Task: estimate the DFT-r2SCAN result for SnOSe in P213.
Answer: cell volume per atom 17 Å³ per atom

Q: What does DFT-PBEsol give for MgHgSe2 in P3m1 (-1.5% uniaxial strain along [1-100]) (remark: without LO-TO splitting)?
A: The top zone-centre optical mode is 273 cm⁻¹.

Task: estimate the GFN1-xTB (tight binding) result for Nb₂WMoS₈ in Pmm2 (remark: doubtful: this method may have relaxed the cell to another structure than the given one).
Answer: cell volume per atom 17 Å³ per atom

Task: estimate the SevenNet-l3i5 (machine-learned potential) result for Sn in Pm-3m.
Answer: cell volume per atom 30 Å³ per atom
In the lab, Sn (I41/amd) shows a volume of 27.06 Å³/atom (298 K, diffraction).

Q: What does AM05 give for AuAg₃ in P-6m2?
A: The enthalpy of formation is 0.0 eV/atom.

Q: What does PET-OMAD-S (machine-learned potential) give for VPt₂Si₃ in Pmc2₁ ((001) biaxial strain, ε = +1.2%)?
A: The energy relative to the unstrained structure is 4.484 meV/atom and the mean in-plane stress σ∥ (positive = tensile) is 4.176 GPa.

Task: estimate the PBE+D3(BJ) result for lead metaantimonate (PbSb₂O₆) in R3.
Answer: average electron effective mass 1.04 m₀

Task: estimate the DFT-PBEsol result for W2Si3C5 in I-4m2 (-2% biaxial strain in the (001) plane).
Answer: cell volume per atom 11 Å³ per atom